Computed values

crystal; symmetry; system; method; remark; result; measured
Rh₃PtAl₄; #123; -; PET-MAD-S 1.6 (machine-learned potential); doubtful: it relaxed to a cell whose proportions differ from the given one's by over 8%; volume 14 Å³ per atom; -
HfSn₄S₆Se₄; #156; neutral Se vacancy (site 3 of 4), relative to the pure elements, supercell of 45 atoms; rVV10; -; formation energy 1.0 eV; -
Nb₈Co(100); #139; t_film = 14.4 Å; DFT-PBEsol; -; "density of states within about 0.2 eV of the Fermi level 1.131 states/eV per atom; spin polarisation near the Fermi level 4.38 %; largest spin moment on one atom 0.741 μB"; -
NbSe₂; #194; In incorporated on the Nb sublattice (site 2 of 2), site fraction 1/12; rVV10; -; substitution energy 3.0 eV; -
Fe₂Pt₃Ni₃; #47; neutral B in an interstitial position, relative to the pure elements, supercell of 32 atoms; r²SCAN+rVV10; doubtful: it includes the strain energy of another functional's geometry; formation energy 0.9 eV; -
Co₅Pt₃Ni₆; #156; -; PET-OMat-S (machine-learned potential); -; "shear modulus (Hill average) 85.41 GPa; Young's modulus (Hill average) 225.0 GPa; elastic constant C11 352.5 GPa; elastic constant C12 153.2 GPa; elastic constant C13 123.2 GPa; elastic constant C33 343.2 GPa"; -
Hg₃STe₂(100); #119; t_film = 8.9 Å; hybrid DFT (HSE06); -; theoretical smallest direct gap 1.105 eV; -
MoCo3Ni4; I4/mmm; (100) surface, 6.9 Å film; HISS; doubtful; work function 4.1 eV; -
AgSbS₂(010); #13; t_film = 11.4 Å; hybrid DFT (HSE06); -; theoretical smallest direct gap 1.535 eV; bulk AgSbS2 (miargyrite, monoclinic, Cc): band gap = 1.72 eV (powder, diffuse reflectance spectroscopy)
In₄GaAs₄Sb; #44; -; DFT-PBEsol; -; bulk modulus 54 GPa; -
CoCuAl; #107; -; DFT (r2SCAN); -; volume 12 Å³ per atom; -
Y5PdAl4; P4/mmm; -; DFT (r2SCAN); -; density of states within about 0.2 eV of the Fermi level 0.327 states/eV per atom; -
ScZrInGa; #99; -; DFT-PBEsol; -; formation energy -0.5 eV per atom; -
La₄MnOS₆; #186; -; DFT (r2SCAN); not the ground state; "theoretical widest gap near the Fermi level 1.964 eV; theoretical gap between filled and empty levels 1.964 eV"; -
Ru₂RhAl₃; #123; -; DFT (r2SCAN); -; theoretical band gap 0.0 eV; -
Ba4N2HBr; R-3m; -; DFT-PBEsol; without LO-TO splitting; highest zone-center phonon 717 cm⁻¹; -
Ba₂MgAu; #160; -; PET-OMat-S (machine-learned potential); -; "shear modulus (Hill average) 5.74 GPa; Young's modulus (Hill average) 14.74 GPa; elastic constant C11 24.73 GPa; elastic constant C12 11.53 GPa; elastic constant C13 5.54 GPa; elastic constant C33 14.10 GPa"; -
Ti₃VC₂P₂(112̄0); #156; t_film = 7.8 Å; hybrid DFT (HSE06); -; density of states within about 0.2 eV of the Fermi level 0.253 states/eV per atom; -
CaMgAu₂(112̄0); #166; t_film = 11.6 Å; mBEEF; -; density of states within about 0.2 eV of the Fermi level 0.371 states/eV per atom; -
WMoS₂Te₂; #10; two-dimensional (2D) nanosheet, 1 layer thick; SCAN+rVV10; doubtful; ionization energy 4.6 eV; -
Ra2CaPtO6; Fm-3m; neutral Ca vacancy, 40-atom cell; DFT (r2SCAN); -; "mean outward shift of the defect site's first shell of neighbours 0.053 Å; largest shift of a host atom 0.108 Å"; -
LiPF₆; #225; -; r²SCAN+D4; -; volume 12 Å³ per atom; -
WMoS2Se2; P2/m; sheet, 3 layers; HSE06+D3; -; theoretical band gap 1.5 eV; WMoS2Se2 (alloy, P63/mmc): optical gap = 1.74 eV (nanostructure, UV-Vis absorbance)
ordered Sn₀.₅Ge₀.₅O₂(001); #12; t_film = 14.8 Å; SevenNet-0+D3(BJ) (machine-learned potential); -; surface energy 0.6 J/m²; -
BiGa2AlN4; Ama2; -; DFT (r2SCAN); -; median energy of the optical transitions 5.574 eV; -
GeSi₂C₂Sn; #186; As incorporated on the Sn sublattice, site fraction 1/8; DFT (LDA); doubtful: it includes the strain energy of another functional's geometry; substitution energy 1.4 eV; -
PdNi₂(101̄0); #164; t_film = 9.0 Å; r²SCAN+rVV10; -; magnetic moment 0.7 μB per atom; -
LaNiO6At; P312; neutral La interstitial, 27-atom cell, from the pure elements; DFT (r2SCAN); doubtful; formation energy -4.5 eV; -
Ti3Ni3GeSi2; P-62m; (10-10) surface, 5.3 Å film; HSEsol; -; work function 3.5 eV; -
Al₇BSb₈; #44; -; DFT (r2SCAN); -; theoretical band gap 0.4 eV; -
TaCu₂Al(110); #99; t_film = 9.9 Å; WC; doubtful: it includes the strain energy of another functional's geometry; surface energy 2.3 J/m²; -
Rb3CoH6; Fm-3m; (110) surface, 8.9 Å film; hybrid DFT (HSE06); -; electron affinity 1.6 eV; -